Computed values

Calculations on cubic BeCd3Te4 [P-43m, no. 215] with DFT (PBEsol) (remark: doubtful) yield an ε_s of 11.

With DFT (PBEsol), we obtain for MgCd3SeTe3 [Pmm2] (-1% uniaxial strain along [010]) (remark: doubtful) an ε_s of 11.

With DFT (PBEsol), we obtain for tetragonal GaInLi2Se4 [I-4, no. 82] (+2% uniaxial strain along [001]) an ε_s of 9.

Calculations on rhombohedral Mg4S3Se2Zn [R3m, no. 160] (-1% biaxial strain in the (0001) plane) with DFT (r2SCAN) yield an ε_s of 7.

Calculations on trigonal H6IrNaSr [P3m1, no. 156] with DFT (r2SCAN) yield an ε_s of 10.

With DFT (r2SCAN), we obtain for tetragonal BaMgSe4Sn [P4/nbm, no. 125] an ε_s of 8.

Calculations on tetragonal ordered Ba0.8Sr0.2Te [I4/mmm, no. 139] with DFT (PBEsol) yield an ε_s of 13.

With DFT (r2SCAN), we obtain for monoclinic Mg6S5Te [Cm, no. 8] an ε_s of 7.

With DFT (r2SCAN), we obtain for cubic AgAlCl6Cs2 [Fm-3m, no. 225] an ε_s of 8.

Calculations on rhombohedral BiSiTe3 [R-3, no. 148] with r²SCAN+D3(BJ)-ATM (remark: doubtful) yield an ε_s of 25.

With DFT (PBEsol), we obtain for CsKLi2Te2 [P4mm] an ε_s of 9.

Calculations on MgSiAs2 [Pna21] with DFT (r2SCAN) yield an ε_s of 11.

With DFT (PBEsol), we obtain for trigonal CsO8S2Y [P-3m1, no. 164] an ε_s of 7.

With DFT (r2SCAN), we obtain for orthorhombic ordered BaS0.25Se0.75 [Cmmm, no. 65] (+1.2% biaxial strain in the (100) plane) an ε_s of 13.

With DFT (PBEsol), we obtain for post-perovskite MgGeO3 [Cmcm] an ε_s of 21. Experiment gives MgGeO3 (Pbca) a static permittivity of 6.8 (polycrystal, microwave dielectric measurement).

With r²SCAN+D3(BJ), we obtain for tetragonal AgO4PZn [I-4, no. 82] (+0.8% biaxial strain in the (001) plane) an ε_s of 7.

With r²SCAN+D3(BJ), we obtain for hexagonal LaO3Sc [P-6m2, no. 187] an ε_s of 16. Experimentally, LaO3Sc (Pnma) has a static permittivity of 30 (298 K).

With DFT (PBEsol), we obtain for monoclinic ClHIK [Pm, no. 6] (at 8 GPa) an ε_s of 8.

Calculations on LaAgOSe [P4/nmm] with DFT (r2SCAN) yield an ε_s of 22.

With DFT (PBEsol), we obtain for rhombohedral HfO3Sr [R-3, no. 148] (-1% biaxial strain in the (0001) plane) an ε_s of 13. Experimentally, unstrained HfO3Sr (Pnma) has a static permittivity of 31 (ceramic, at 1 MHz).

Calculations on rhombohedral Al2N5Sc2Y [R-3m, no. 166] with DFT (PBEsol) yield an ε_s of 37.

With DFT (r2SCAN), we obtain for scheelite-type AsBiO4 (-1.5% biaxial strain in the (110) plane, other dimensions held) an ε_s of 27.

Calculations on orthorhombic BeCd4SSe4 [Imm2, no. 44] with DFT (PBEsol) (remark: doubtful) yield an ε_s of 11.

Calculations on orthorhombic O4SnZr [P212121, no. 19] with DFT (r2SCAN) yield an ε_s of 19.